Calculated properties

1T-TaS₂, sheet, 3 layers by PBE+D3(BJ) => E_vac − E_F 5.09 eV [expt.: TaS2 (P-3m1): work function 5.2 eV]
zinc-blende CuCl, substitutional S impurity at the Cl site (S_Cl), 1 in 16 by DFT (r2SCAN) => calculated largest spacing between adjacent energy levels near the Fermi level 1.070 eV, calculated occupied-unoccupied gap 0.000 eV [expt.: undoped CuCl (F-43m): band gap 3.5 eV (direct, approximate)]
TaFe2 (Fd-3m), V substituting for Ta, 1 in 8 by DFT (r2SCAN) (remark: doubtful: it includes the strain energy of another functional's geometry) => substitution energy 0.41 eV
IrCo₂Ga₃ (P4/mmm, No. 123), neutral Ga-site vacancy (V_Ga) (next to 8 Co and 6 Ga), 24-atom cell by DFT-PBEsol => mean outward NN displacement Δr around the defect -0.014 Å, maximum atomic displacement in the host lattice 0.095 Å
PtPdSi (I-4m2) by DFT-PBEsol => D(E) averaged from about 0.4 eV below to about 0.4 eV above E_F 0.399 states/eV per atom
HfMn3Fe3Ge6 (P2) by DFT-PBEsol => average distance between Ge and its 6 nearest neighbours 2.503 Å
Sn2S3Se (C2/m), sheet, 2 layers by PBE+D3(BJ) => electron affinity χ 5.24 eV
Si-I (110), 9.6 Å film, hydrogen-capped by DFT-PBEsol => surface energy referenced to the bulk and molecular H₂ 0.158 J/m²
GaAlPN (Pmm2, No. 25), neutral Al self-interstitial (Alᵢ), 32-atom cell by DFT-PBEsol => D(E) averaged from about 0.4 eV below to about 0.4 eV above E_F 0.112 states/eV per atom
BiSbSeTe₂ (C2/m, No. 12), sheet, 2 layers by HSE06@PBE => calculated minimum direct band gap 0.723 eV
Cd₂HgS₂Te (112̄0) (P3m1, No. 156), 4.3 Å film by HSE03 => calculated band gap E_g 2.48 eV
L10 NiPt by LAK (remark: doubtful: it includes the strain energy of another functional's geometry) => ΔE_mix vs. Fm3̄m Ni and Fm3̄m Pt -202.9 meV/atom
A15 Mo₃Si (Pm3̄n, No. 223), neutral Mo-site vacancy (V_Mo), 32-atom cell by DFT-PBEsol => D(E) averaged from about 0.4 eV below to about 0.4 eV above E_F 0.514 states/eV per atom
alpha-GeTe (R3m, No. 160) by HSE06@PBE => calculated minimum direct band gap 0.723 eV
Ti₂CN (P4/mmm, No. 123), substitutional Nb impurity at the Ti site (Nb_Ti) (next to 4 C and 2 N), 1 in 16 by DFT-PBE => substitution energy 0.88 eV
wurtzite ZnSe by DFT-PBEsol => a 3.974 Å, lattice parameter c 6.530 Å, theoretical density 5.369 g/cc, mean nearest-neighbor separation 2.437 Å, separation of the closest pair of atoms 2.437 Å [expt.: a = 3.996, c = 6.53 Å (hexagonal), density 5.266 g/cm³ (wurtzite)]